DFT results

* tetragonal Y2Co2In (space group P4/mbm, No. 127): r2SCAN maximum atomic magnetic moment μ_max 1.52 Bohr magnetons, μ_0M_s 0.22 T, absolute DOS spin polarization at E_F 30 %, energy of the lowest non-ferromagnetic order relative to the ferromagnetic state 5.4 meV per magnetic atom
* Fe5Ni (space group Cmmm): r2SCAN maximum atomic magnetic moment μ_max 3.03 Bohr magnetons, μ_0M_s 2.44 T, absolute DOS spin polarization at E_F 48 %, energy of the lowest non-ferromagnetic order relative to the ferromagnetic state 101 meV per magnetic atom
* orthorhombic LiLa4RhO8 (space group Cmmm, No. 65): r2SCAN maximum atomic magnetic moment μ_max 1.05 Bohr magnetons, μ_0M_s 0.00 T, energy of the lowest non-ferromagnetic order relative to the ferromagnetic state -12 meV per magnetic atom
* monoclinic Zn16Hf7VO32 (space group C2/m, No. 12): r2SCANh (remark: the magnetic order is undecided) maximum atomic magnetic moment μ_max 0.82 Bohr magnetons, μ_0M_s 0.02 T
* tetragonal VCoPt2 (space group P4/mmm, No. 123): r2SCAN maximum atomic magnetic moment μ_max 1.85 Bohr magnetons, μ_0M_s 0.02 T, absolute DOS spin polarization at E_F 79 %, energy of the lowest non-ferromagnetic order relative to the ferromagnetic state -124 meV per magnetic atom
* monoclinic Ti6C2N (space group C2/m, No. 12): r2SCAN (remark: the magnetic order is undecided) maximum atomic magnetic moment μ_max 0.06 Bohr magnetons, μ_0M_s 0.03 T, absolute DOS spin polarization at E_F 36 %, energy of the lowest non-ferromagnetic order relative to the ferromagnetic state 2 meV per magnetic atom
* La2N (space group R-3m): r2SCAN+rVV10 maximum atomic magnetic moment μ_max 0.09 Bohr magnetons, μ_0M_s 0.11 T, absolute DOS spin polarization at E_F 26 %
* trigonal FeCo2 (space group P-3m1, No. 164): r2SCAN maximum atomic magnetic moment μ_max 2.91 Bohr magnetons, μ_0M_s 2.27 T, absolute DOS spin polarization at E_F 60 %, energy of the lowest non-ferromagnetic order relative to the ferromagnetic state 254 meV per magnetic atom
* Mn7As10O18Cl8 (space group P-1): r2SCAN+U+rVV10 (remark: the magnetic order is undecided) maximum atomic magnetic moment μ_max 4.28 Bohr magnetons, μ_0M_s 0.08 T, energy of the lowest non-ferromagnetic order relative to the ferromagnetic state -3 meV per magnetic atom
* La8Ga7VO24 (space group P-1): HSE06 maximum atomic magnetic moment μ_max 1.50 Bohr magnetons, μ_0M_s 0.05 T, energy of the lowest non-ferromagnetic order relative to the ferromagnetic state 0.0 meV per magnetic atom
* cubic ZrNi4In (space group F-43m, No. 216): r2SCAN (remark: the magnetic order is undecided) maximum atomic magnetic moment μ_max 0.08 Bohr magnetons, μ_0M_s 0.04 T, absolute DOS spin polarization at E_F 19 %, energy of the lowest non-ferromagnetic order relative to the ferromagnetic state 0.0 meV per magnetic atom
* rhombohedral NdLu2Ni9 (space group R-3m, No. 166): r2SCAN (remark: 4f moments left out) maximum atomic magnetic moment μ_max 0.34 Bohr magnetons, μ_0M_s 0.14 T, absolute DOS spin polarization at E_F 48 %, energy of the lowest non-ferromagnetic order relative to the ferromagnetic state 11 meV per magnetic atom
* Sr2CoWO6 (space group P21/c): r2SCAN+U maximum atomic magnetic moment μ_max 2.62 Bohr magnetons, μ_0M_s 0.00 T, energy of the lowest non-ferromagnetic order relative to the ferromagnetic state -8 meV per magnetic atom [experiment: ordered moment 2.35 μB (powder, for Co, 4 K, neutron diffraction)]
* cubic YMn7O12 (space group Im-3, No. 204): r2SCAN maximum atomic magnetic moment μ_max 3.43 Bohr magnetons, μ_0M_s 1.61 T, absolute DOS spin polarization at E_F 100 %, energy of the lowest non-ferromagnetic order relative to the ferromagnetic state 6 meV per magnetic atom
* tetragonal K2FeF6 (space group I4/mmm, No. 139): r2SCAN+U (remark: the magnetic order is undecided) maximum atomic magnetic moment μ_max 3.28 Bohr magnetons, μ_0M_s 0.34 T, energy of the lowest non-ferromagnetic order relative to the ferromagnetic state 0.5 meV per magnetic atom
* monoclinic Ca2FeMoO6 (space group P21/c, No. 14): HSE06 maximum atomic magnetic moment μ_max 3.98 Bohr magnetons, μ_0M_s 0.41 T, energy of the lowest non-ferromagnetic order relative to the ferromagnetic state 42 meV per magnetic atom [experiment: ordered moment 4 μB (for Fe, neutron diffraction), net moment 0.36 μB/atom (give or take 0.1, with Fe on 4% of the Mo sites, at 5 K, by SQUID magnetometry, on a polycrystal)]
* triclinic NiTa2O6 (space group P-1, No. 2): r2SCAN+U (remark: the magnetic order is undecided) maximum atomic magnetic moment μ_max 1.70 Bohr magnetons, μ_0M_s 0.21 T, energy of the lowest non-ferromagnetic order relative to the ferromagnetic state 0.0 meV per magnetic atom [experiment: NiTa2O6 (P42/mnm): ordered moment 1.93 μB (for Ni, at 2 K, by neutron diffraction, on a powder)]
* tetragonal CuCdF4 (space group I4/mcm, No. 140): r2SCAN maximum atomic magnetic moment μ_max 0.76 Bohr magnetons, μ_0M_s 0.00 T, energy of the lowest non-ferromagnetic order relative to the ferromagnetic state -2 meV per magnetic atom
* orthorhombic ScCoSi (space group Pnma, No. 62): r2SCAN maximum atomic magnetic moment μ_max 0.62 Bohr magnetons, μ_0M_s 0.00 T, absolute DOS spin polarization at E_F 0.00 %, energy of the lowest non-ferromagnetic order relative to the ferromagnetic state -8 meV per magnetic atom
* rhombohedral Co16GeO3(CO3)15 (space group R32, No. 155): r2SCAN+U maximum atomic magnetic moment μ_max 2.65 Bohr magnetons, μ_0M_s 0.00 T, energy of the lowest non-ferromagnetic order relative to the ferromagnetic state -8 meV per magnetic atom
* cubic MnFe3Al4 (space group Im-3m, No. 229): PBEsol (remark: the magnetic order is undecided) maximum atomic magnetic moment μ_max 2.12 Bohr magnetons, μ_0M_s 0.00 T, absolute DOS spin polarization at E_F 0.00 %, energy of the lowest non-ferromagnetic order relative to the ferromagnetic state -3 meV per magnetic atom
* TiNbFe4 (space group P-3m1): r2SCAN maximum atomic magnetic moment μ_max 2.65 Bohr magnetons, μ_0M_s 1.15 T, absolute DOS spin polarization at E_F 31 %
* hexagonal CeGa3 (space group P63/mmc, No. 194): r2SCAN maximum atomic magnetic moment μ_max 0.81 Bohr magnetons, μ_0M_s 0.00 T, absolute DOS spin polarization at E_F 0.00 %, energy of the lowest non-ferromagnetic order relative to the ferromagnetic state -8 meV per magnetic atom
* Ba2Ru7O18 (space group P-1): r2SCAN+U maximum atomic magnetic moment μ_max 1.42 Bohr magnetons, μ_0M_s 0.00 T, energy of the lowest non-ferromagnetic order relative to the ferromagnetic state -128 meV per magnetic atom
* cubic FeZn6 (space group Fm-3m, No. 225): r2SCAN maximum atomic magnetic moment μ_max 2.32 Bohr magnetons, μ_0M_s 0.00 T, absolute DOS spin polarization at E_F 0.00 %, energy of the lowest non-ferromagnetic order relative to the ferromagnetic state -10 meV per magnetic atom
* tetragonal Ba8CrZn7As8F8 (space group I-4m2, No. 119): r2SCANh maximum atomic magnetic moment μ_max 3.58 Bohr magnetons, μ_0M_s 0.07 T
* orthorhombic CrB (space group Cmcm, No. 63): r2SCAN maximum atomic magnetic moment μ_max 0.59 Bohr magnetons, μ_0M_s 0.00 T, absolute DOS spin polarization at E_F 0.00 %, energy of the lowest non-ferromagnetic order relative to the ferromagnetic state -8 meV per magnetic atom
* triclinic Ca7Ni12MoO32 (space group P1, No. 1): r2SCAN+U (remark: the magnetic order is undecided) maximum atomic magnetic moment μ_max 0.96 Bohr magnetons, μ_0M_s 0.08 T, energy of the lowest non-ferromagnetic order relative to the ferromagnetic state 0.0 meV per magnetic atom
* orthorhombic YMnIr (space group Imma, No. 74): r2SCAN+rVV10 maximum atomic magnetic moment μ_max 3.48 Bohr magnetons, μ_0M_s 0.00 T, absolute DOS spin polarization at E_F 0.00 %, energy of the lowest non-ferromagnetic order relative to the ferromagnetic state -133 meV per magnetic atom
* Mn3Al9Sn (space group P63/mmc): r2SCAN maximum atomic magnetic moment μ_max 2.46 Bohr magnetons, μ_0M_s 0.00 T, absolute DOS spin polarization at E_F 0.00 %, energy of the lowest non-ferromagnetic order relative to the ferromagnetic state -23 meV per magnetic atom
* Ag18CoN6Se5O18 (space group P3): r2SCAN maximum atomic magnetic moment μ_max 0.39 Bohr magnetons, μ_0M_s 0.02 T, energy of the lowest non-ferromagnetic order relative to the ferromagnetic state 48 meV per magnetic atom
* orthorhombic TlCrO3 (space group Pnma, No. 62): r2SCAN+U maximum atomic magnetic moment μ_max 2.41 Bohr magnetons, μ_0M_s 0.00 T, energy of the lowest non-ferromagnetic order relative to the ferromagnetic state -21 meV per magnetic atom [experiment: ordered moment 2.46 μB (for Cr, 1.5 K, neutron powder diffraction)]